DFT results

formula & symmetry & case & functional & remark & result & lab value \\
\hline
LiHgBr$_{3}$ & C2/m & (001) in-plane biaxial strain of +0.5% & r²SCAN+D3(BJ) & - & maximum distance from Li to its first-shell neighbors 2.754 Å; ε$_{⊥}$ (normal to the (001) plane) -0.369 % & - \\
B2NP & Pmc21 & - & PET-MAD-S 1.6+D3(BJ) (machine-learned potential) & - & cell volume per atom 9 Å3/atom & - \\
ScRbO$_{2}$ & R-3m & - & r²SCAN & - & theoretical minimum direct band gap 1.701 eV & - \\
Mn3Fe2NiAl6 & Cmmm & - & HSE & doubtful: it relaxed to a cell whose proportions differ from the given one's by over 8% & theoretical bandgap energy 0.0 eV & - \\
Co2FeAl & Fm-3m & -2.4% uniaxial strain along [001] & HSE & - & magnetic moment per atom 1.3 μ_B/atom & unstrained Co2FeAl (Fm-3m): saturation moment per atom 1.175 μB (polycrystal, 10 K, M-H loop) \\
BaCaBiTaO$_{6}$ & R3 & - & SOGGA11-X & - & cell volume per atom 15 Å3/atom & - \\
Mo$_{4}$InC$_{2}$As & P-6m2 & fixed V$_{4}$InC$_{2}$As cell & HSE12s & - & theoretical bandgap energy 0.0 eV & - \\
CdHgSTe & Pmm2 & - & Stillinger-Weber (force field) & - & shear modulus (VRH average) 20.84 GPa; VRH-averaged elastic modulus E 54.73 GPa; isotropic Poisson ratio (VRH) 0.313; longitudinal wave velocity of the polycrystalline aggregate 3.366 km/s; shear sound speed (polycrystalline) 1.755 km/s; Debye temperature (elastic) 190.3 K & - \\